Formula; Space group; Case; Method; Average volume per atom [A^3/atom]; experiment
In3Ga2P4Sb; Cm; -; N12; 24; -
YLuH4; No. 123; 1/1 SL; HISS+SOC; 11; -
RbNaCdS2; No. 119; -; SevenNet-0+D3(BJ) (machine-learned potential); 26; -
BaHBrCl; No. 6; (001) plane strained biaxially by +1%; r2SCAN meta-GGA; 27; -
CaCuTeF; No. 129; (001) plane strained biaxially by +0.75%; LAK; 20; -
BaCaAg2As2; P-3m1; +2% biaxial strain in the (11-20) plane; r2SCAN+SOC; 26; -
Cs2Pb2Br3Cl3; No. 8; -; HSE06 hybrid DFT; 38; -
Mo2RhAg; Pmmm; -; DFT (PBEsol); 15; -
InGa2AsSb2; No. 156; -; DFT-LDA; 28; -
Cu2ZnSnS4; No. 111; (001) plane strained biaxially by -3.6%; rVV10; 20; unstrained Cu2ZnSnS4 (I-4): volume = 20.02 Å³/atom (293 K, diffraction)
GaBNP; No. 26; -; r2SCAN meta-GGA; 12; -
Ga6Se5S; No. 156; under 6 GPa; rVV10; 22; -